First-principles data

## hexagonal close-packed Zn
MS2 results
a-axis length: 2.582 Å
lattice parameter c: 4.857 Å
measured: a = 2.665, c = 4.947 Å (293 K)

## AgVO2(IO3)2 (Pccn)
PBE results
a-axis length: 10.790 Å
lattice parameter b: 18.996 Å
lattice parameter c: 14.182 Å

## spinel LiO4Ti2
rVV10 results
remark: the same as without the splitting, since it is a metal in rVV10
NAC-corrected ω_max at Γ: 613 cm⁻¹

## O5S2Sm2Ti2 (I4/mmm), on the r2SCAN structure
HSE06 results
remark: 4f levels left out
theoretical band gap E_g: 2.0 eV
measured: band gap 2.0 eV

## t-Na3S4Sb
vdW-DF2 results
a-axis length: 7.283 Å
lattice parameter c: 7.551 Å
measured: a = 7.167, c = 7.299 Å (298 K, powder XRD)

## Os2Si3 (Pbcn)
r2SCAN+D4 results
V/N: 14 A^3/atom
measured: volume 13.74 Å³/atom (diffraction)

## Cr2O8Sr3 (R-3m)
HSE06 results
theoretical band gap E_g: 2.3 eV

## kieserite-type FeSO4·H2O
PBE results
orientation-averaged shear modulus G: 23.7 GPa
polycrystalline Young's modulus E: 60.6 GPa
Poisson's ratio of a randomly oriented polycrystal: 0.276
single-crystal elastic constant C11: 107 GPa
single-crystal elastic constant C12: 51.9 GPa
single-crystal elastic constant C13: 26.4 GPa

## orthorhombic perovskite O3ScSm, on the r2SCAN structure
DD-RSH-CAM results
remark: 4f levels left out
theoretical band gap E_g: 7.6 eV
measured: O3ScSm (Pnma): band gap 5.55 eV (film, ellipsometry)

## rock-salt NSc (Fm-3m)
r2SCANh results
a-axis length: 4.493 Å
measured: a = 4.502 Å (rocksalt)

## Ba3O15Sr2Ti5 (C2/m)
r²SCAN results
a-axis length: 16.790 Å
lattice parameter b: 5.602 Å
lattice parameter c: 6.861 Å
angle β between lattice vectors a and c: 105.80 deg

## CoF2 (P42/mnm)
PBE0 results
formation enthalpy: -2.5 eV atom⁻¹
measured: formation enthalpy -672.7 kJ/mol (powder, 298.15 K, solid-state emf)

## O12Rb2Se4Zn3 (P21/c)
PBE0 results
theoretical smallest direct band-gap energy E_g,dir: 6.49 eV

## rutile FeF2 (P42/mnm)
r2SCANh results
V/N: 12 A^3/atom
measured: volume 12.16 Å³/atom (diffraction)

## NaCrSi2O6 (C2/c)
revPBE+D3 results
orientation-averaged shear modulus G: 73.0 GPa
polycrystalline Young's modulus E: 182 GPa
Poisson's ratio of a randomly oriented polycrystal: 0.247
single-crystal elastic constant C11: 225 GPa
single-crystal elastic constant C12: 86.9 GPa
single-crystal elastic constant C13: 56.6 GPa

## C15 Co2Zr
LDA results
a-axis length: 6.738 Å
measured: a = 6.935 Å (MgCu2 type)

## Heusler Fe2SnV
vdW-DF2 results
V/N: 15 A^3/atom
measured: volume 13.23 Å³/atom (diffraction)

## K2O2 (Cmce)
r2SCAN0 results
V/N: 18 A^3/atom
measured: volume 19.10 Å³/atom (diffraction)

## Cl5KPb2 (P21/c)
PBEsol results
remark: it relaxed far from the starting structure
formation enthalpy: -1.4 eV atom⁻¹

## Cs2HfF6 (P-3m1)
HSE06+D3 results
remark: without LO-TO splitting
highest optical phonon frequency at Γ: 587 cm⁻¹

## Ba3P3O10Cl (Pca21)
PBE results
a-axis length: 14.463 Å
lattice parameter b: 5.660 Å
lattice parameter c: 14.385 Å
measured: a = 14.277, b = 5.597, c = 14.159 Å (293 K, diffraction, on the paper's own axes)

## chalcopyrite AgAlSe2, on the r2SCAN structure
r2SCAN0 results
theoretical smallest direct band-gap energy E_g,dir: 3.30 eV
measured: band gap 2.55 eV

## inverse spinel Fe2NiO4 (Imma)
B3LYP results
NAC-corrected ω_max at Γ: 687 cm⁻¹

## PbCuAsS3 (Pmn21)
BEEF-vdW results
V/N: 24 A^3/atom
measured: volume 22.44 Å³/atom (diffraction)

## zinc-blende CdS (F-43m)
OFR2 results
sound velocity, longitudinal: 4.18 km/s
transverse sound velocity: 1.83 km/s
θ_D: 208 K
measured: CdS (P63mc): Debye temperature 216 K (calorimetric, low-temperature limit, T = 0; Mn impurity present); CdS (hexagonal, point group 6mm, P63mc): longitudinal speed of sound 4500 m/s (single crystal, extensional mode), transverse speed of sound 1800 m/s (single crystal, shear mode)

## Co2SiTi (Fm-3m)
PBE+D3 results
V/N: 11 A^3/atom

## CsSnI3 (Pnma)
PBE results
remark: it relaxed far from the starting structure
theoretical smallest direct band-gap energy E_g,dir: 0.84 eV

## CuGeLa3Se7 (P63), on the r2SCAN+rVV10 structure
r2SCANh results
theoretical band gap E_g: 2.1 eV
measured: band gap 2.0 eV (hexagonal, approximate value)

## CsLu7Se11 (Cmce)
SCAN results
formation enthalpy: -2.0 eV atom⁻¹

## orthorhombic CsPbBr3 (Pnma)
vdW-DF2, Reuss's bound, as under hydrostatic pressure results
remark: it relaxed far from the starting structure
bulk modulus B_0: 16 GPa
measured: bulk modulus 15 GPa (orange 3D perovskite, single crystal, high-pressure single-crystal XRD)

## Cd4I3P2 (Pbca)
r2SCAN0 results
formation enthalpy: -0.5 eV atom⁻¹

## ZnMn2O4 (I41/amd)
r2SCAN+D3 results
remark: without LO-TO splitting
highest optical phonon frequency at Γ: 681 cm⁻¹
measured: highest zone-centre phonon 679 cm⁻¹ (tetragonal spinel, ceramic, 300 K, micro-Raman scattering)